DFT-PBEsol gives CrMn2Ni in Fm-3m (remark: doubtful) a unit-cell parameter a of 5.645 Å, a ρ of 8.143 g/cc, a mean nearest-neighbour (NN) spacing of 2.445 Å, a min. Mn–1NN distance of 2.445 Å and a longest Mn–X distance (X = first-shell neighbor) of 2.445 Å.
DFT (r2SCAN) predicts that Mo2WV2 in R-3m has a bulk resistivity at room temperature of 7.3 uOhm cm.
DFT-PBEsol predicts that ZnSiAs2 in R3m (under an applied pressure of 4.5 GPa) has a D(E) averaged from about 0.2 eV below to about 0.2 eV above E_F of 0.147 states/eV per atom.
AM05 gives Na2CsP in Pmmn a calculated minimum direct band gap of 0.452 eV.
r²SCAN+D3(BJ)+SOC predicts that AuRuHf2 in Fm-3m (at the lattice parameters of Hf2RuCu) has a D(E) averaged from about 0.2 eV below to about 0.2 eV above E_F of 0.695 states/eV per atom and a mean Fermi velocity ⟨v_F⟩ of 5.296 10⁵ m/s.
vdW-DF3-opt1 predicts that AgIn3P2Se2 in P-4m2 has a formation energy of -0.27 eV atom⁻¹.
DFT (r2SCAN) predicts that AlZnCuIr in I-4m2 has a D(E) averaged from about 0.2 eV below to about 0.2 eV above E_F of 0.304 states/eV per atom and a mean Fermi velocity ⟨v_F⟩ of 7.609 10⁵ m/s.
DFT (r2SCAN) gives Al2InP3 in I-4m2 (under an applied pressure of 8 GPa) a mean atomic volume of 20.4 A^3/atom.
PBEsol+DMFT gives TiZr2S2Se4 in P3m1 a largest long-lived d-shell local moment in the paramagnetic state of 0.049 μB and a largest instantaneous d-shell magnetic moment of 1.429 μB.
PBEsol+D4 gives Ca3SeC3 in Cmmm a polycrystalline shear wave velocity of 3.044 km s⁻¹ and a Debye temperature from elastic wave velocities of 372.1 K.
DFT (LDA) predicts that H2P2ZrO6 in P-3 has a mean atomic volume of 12.0 A^3/atom. In experiments on H2P2ZrO6 (P-3m1), the volume is 12.89 Å³/atom (diffraction).
DFT (LDA) gives Ba4H4At3I in I4mm a calculated minimum direct band gap of 2.517 eV.
DFT-PBEsol gives MnFePtGa in F-43m a D(E) averaged from about 0.2 eV below to about 0.2 eV above E_F of 0.665 states/eV per atom, a mean Fermi velocity ⟨v_F⟩ of 1.823 10⁵ m/s, a spin polarization near the Fermi level of 71.28 %, a G_VRH of 64.13 GPa, a Hill-averaged Young's modulus of 174.9 GPa and an elastic stiffness constant C11 of 245.5 GPa.
DFT-PBEsol predicts that In2ScYN4 in Cm (remark: doubtful) has an average high-frequency dielectric constant of 9.688 and a n_∞ (orientational average) of 3.113.
r²SCAN+D3(BJ) predicts that Zr3GeO8 in I-42m has a mean atomic volume of 10.9 A^3/atom. In experiments on it, the volume is 10.91 Å³/atom (diffraction).
HISS gives Heusler GaRu2V (remark: doubtful) a calculated band gap of 0.54 eV.
hybrid DFT (HSE06) gives TaWMo4 in Cmmm (remark: without LO-TO splitting) a maximum zone-center phonon frequency (no LO-TO splitting) of 296 cm^-1.
DFT (r2SCAN) gives Au3Sn4 in C2/m a bulk elastic modulus of 79 GPa.
AK13 predicts that Zr2Mg2SrO7 in Imm2 has an average high-frequency dielectric constant of 3.836 and a n_∞ (orientational average) of 1.959.
GFN1-xTB (tight binding) predicts that PbSi3C6 in Cm (under an applied pressure of 10 GPa) has a mean atomic volume of 10.5 A^3/atom.
DFT-PBEsol gives In2BP3 in I-4m2 a mean atomic volume of 20.1 A^3/atom.
r²SCAN+rVV10 gives IrRhAl2 in Fm-3m a formation energy of -1.09 eV atom⁻¹.
DFT (LDA) predicts that SrCuIn2Ge in I4mm has a formation energy of -0.40 eV atom⁻¹.
r²SCAN+rVV10 predicts that Pb2CsFrF6 in Fm-3m has a conduction-band effective mass of 0.42 m_e.
DFT (r2SCAN) predicts that NbTaHf2SiGe in C2/c has an average distance from Ge to its 9 nearest neighbors of 2.772 Å and an average distance from Si to its 9 nearest neighbors of 2.764 Å.
hybrid DFT (HSE06) gives Rh3BaB2 in P6/mmm ((0001) biaxial strain, ε = -1%) a D(E) averaged from about 0.2 eV below to about 0.2 eV above E_F of 0.243 states/eV per atom, a strain energy of 3.864 meV per atom and a ⟨σ_∥⟩ (tension positive) of -4.499 GPa.
DFT-PBEsol gives AgLi2SO4F in P-42m a mean atomic volume of 11.6 A^3/atom.
hybrid DFT (HSE06) gives GaIn2Zr in I4/mmm a formation energy of -0.40 eV atom⁻¹.
DFT (r2SCAN) gives Na2Mg2PBi in P4mm a mean atomic volume of 24.8 A^3/atom.
HISS predicts that BiTa2K3O9 in P-3m1 ((0001) biaxial strain, ε = +1.5%) has a calculated minimum direct band gap of 4.319 eV, a strain energy of 6.541 meV per atom and a ⟨σ_∥⟩ (tension positive) of 5.341 GPa.
HSE06+D3(BJ) gives Hf3SnS8 in P-3m1 a calculated band gap of 0.63 eV.
hybrid DFT (HSE06) gives InTlSeI6 in I-4 a calculated band gap of 1.69 eV.